Computed values

cubic Ti₂PdAu (Fm3̄m) / hybrid DFT (HSE06) / cell volume per atom 16.4 Å3/atom
CoSn2 (Fm-3m), +1% biaxial strain in the (001) plane, other dimensions held / MACE-MPA-0 (machine-learned potential) / lowest zone-center optical phonon frequency (negative if imaginary) 138.9 cm^-1
monoclinic SnTeS₄ (P2/m) / DFT (LDA) / cell volume per atom 22.4 Å3/atom
trigonal Zr₃NbSi₂C₂ (P3m1) / PET-OMat-S (machine-learned potential) / formation energy per atom -0.75 eV atom⁻¹
rhombohedral SrCoF₆ (R3̄m) / PET-OMat-S (machine-learned potential) / compression modulus 50 GPa
cubic ordered GaSb₀.₂₅P₀.₇₅ (P4̄3m) / DFT (LDA) / alloy formation enthalpy from the F4̄3m parent compounds GaP and GaSb 51.61 meV per atom
tetragonal Pt₅InGe (P4/mmm) / PET-MAD-S 1.6 (machine-learned potential) / cell volume per atom 16.4 Å3/atom
rhombohedral ScVO₃ (R3c) / hybrid DFT (HSE06) / calculated band-gap energy 2.25 eV
cubic Sc₂AlHg (Fm3̄m), constrained to the Sc₂AlIn lattice / hybrid DFT (HSE06) / calculated band-gap energy 0.00 eV
cubic cesium hexafluorohafnate (Fm3̄m) / DFT (LDA) / G_VRH 5.44 GPa / VRH-averaged elastic modulus E 15.13 GPa / second-order elastic constant C11 28.89 GPa / second-order elastic constant C12 20.25 GPa / second-order elastic constant C44 6.34 GPa
AgSn2Te3 (Immm) / r²SCAN+rVV10 (remark: doubtful: it includes the strain energy of another functional's geometry) / formation energy per atom -0.22 eV atom⁻¹
orthorhombic SrGeSn₂O₆ (Imm2) / hybrid DFT (HSE06) / calculated minimum direct energy gap 3.624 eV
trigonal CoNi₃Pd₂ (P3m1), constrained to the CoNi₃Cu₂ lattice / TASK / DOS within ~0.2 eV of E_F 1.018 states/eV per atom / spin polarization P close to the Fermi level -70.38 % / max. atomic spin moment m_s 1.907 μ_B
NiCu2 (I4/mmm), -1.6% uniaxial strain along [110] / MEAM (force field) / lowest zone-center optical phonon frequency (negative if imaginary) 133.3 cm^-1
orthorhombic perovskite yttrium indium oxide, 1.5 GPa / DFT (r2SCAN) / lowest zone-center optical phonon frequency (negative if imaginary) 40.89 cm^-1 / one-third of the trace of the high-frequency dielectric tensor 4.214 / direction-averaged n(0) 2.053
tetragonal Nb₅Fe (P4/mmm) / DFT-PBEsol / lowest zone-center optical phonon frequency (negative if imaginary) 66.07 cm^-1
tetragonal Hf₂RuCu (P4/mmm) / MS-PBEl (remark: doubtful: it includes the strain energy of another functional's geometry) / formation energy per atom -0.47 eV atom⁻¹
orthorhombic Na₃SbS₂Se₂ (Fmm2) / r²SCAN+D3(BJ)-ATM / cell volume per atom 24.3 Å3/atom
tetragonal Zr₂Sb (I4/mmm) / hybrid DFT (HSE06) / cell volume per atom 22.4 Å3/atom
orthorhombic BaSnZnSb₂ (Cmc2₁) / DFT (r2SCAN) / cell volume per atom 31.8 Å3/atom
tetragonal zinc silicon nitride (I4̄2d), 15 GPa / PBEsol+U / one-third of the trace of the high-frequency dielectric tensor 4.922 / direction-averaged n(0) 2.219 / birefringence (n_e − n_o) -0.016; vs measured: ZnSiN2 (Pna21): refractive index 2.205 (film, at 676.4 nm, along c, TE max guided mode, assumed to be n_z)
tetragonal ordered ZrTiSi₀.₂₅Ge₀.₇₅ (I4mm) / PET-OMAD-S (machine-learned potential) / cell volume per atom 17.6 Å3/atom
ScHfC2 (P63/mmc) / HISS / cell volume per atom 12.5 Å3/atom
tetragonal Y₂Ag (I4/mcm) / DFT-PBEsol / lowest zone-center optical phonon frequency (negative if imaginary) 63.06 cm^-1
trigonal CaMg₂Bi₂ (P3̄m1), +0.75% isotropic strain within the (0001) plane / DFT-PBEsol / lowest zone-center optical phonon frequency (negative if imaginary) 56.94 cm^-1 / orientation-averaged phonon thermal conductivity at 300 K 3.943 W/m·K / lattice contribution to the thermal conductivity normal to the c axis at 300 K 3.886 W/m·K / phonon thermal conductivity along the c-axis at 300 K 4.057 W/m·K / mean phonon thermal conductivity κ_ph at 300 K, excluding phonon-isotope scattering 3.962 W/m·K; vs measured: unstrained CaMg2Bi2 (P-3m1): thermal conductivity 2.91 W/(m K) (polycrystal, 295 K, less the electrons' part, measured total less Wiedemann-Franz electronic part); unstrained CaMg2Bi2 (P-3m1): thermal conductivity 2.9 W/(m K) (polycrystal, 302 K, less the electrons' part)
orthorhombic Ti₃Fe₆In₂Ga (Immm) / DFT-PBEsol / compression modulus 193 GPa
rhombohedral scandium(III) sulfide (R3̄), 1.5 GPa / DFT (r2SCAN) / cell volume per atom 21.3 Å3/atom
LuRu3B (Pm-3m) / SevenNet-l3i5 (machine-learned potential) / G_VRH 44.31 GPa / VRH-averaged elastic modulus E 123.4 GPa / second-order elastic constant C11 280.3 GPa / second-order elastic constant C12 148.4 GPa / second-order elastic constant C44 33.77 GPa / ν_VRH 0.393
K6O2Te (P-31m), on the lattice of K6O2Se / hybrid DFT (HSE06) / calculated band-gap energy 2.08 eV
orthorhombic Co₄CuAgAl₂ (Cmmm) / DFT (r2SCAN) (remark: doubtful: two programs disagree under PBEsol) / b 7.195 angstrom
cubic AgZnSn (F4̄3m) / TPSS / formation energy per atom 0.09 eV atom⁻¹
trigonal Sn₂PtS₃Se₃ (P3m1) / r²SCAN+D3(BJ) / lowest zone-center optical phonon frequency (negative if imaginary) 20.45 cm^-1